Simulation summary

r2SCAN+rVV10 run on Al2GeSb2 (P4/nmm) finished: total magnetic moment per atom = 0.00 Bohr magnetons per atom
r2SCAN+rVV10 run on HfPd2Se6Ta (P2/m) finished: formation enthalpy = -0.84 eV atom⁻¹
DFT (r2SCAN) run on NbNi2Si (P63/mmc) finished: cell volume per atom = 12.8 Å³ per atom
PBE0 run on argentic fluoride (P41212) finished: cell volume per atom = 14.9 Å³ per atom; vs expt.: AgF2 (Pbca): volume = 13.80 Å³/atom (diffraction)
DFT (r2SCAN) run on LiPaUO6 (P321) finished: cell volume per atom = 13.2 Å³ per atom
r2SCAN+U run on CuFeO4Y (P2/m) finished: maximum atomic magnetic moment μ_max = 3.84 μ_B, saturation magnetization = 0.00 T, energy change from FM to the most stable non-FM ordering = -56 meV per magnetic atom
DFT (r2SCAN) run on CoSi2Y4 (I4/mmm) finished: total magnetic moment per atom = 0.00 Bohr magnetons per atom
r2SCAN+U run on KCr3O8 (P21/c) finished: bulk modulus B = 36 GPa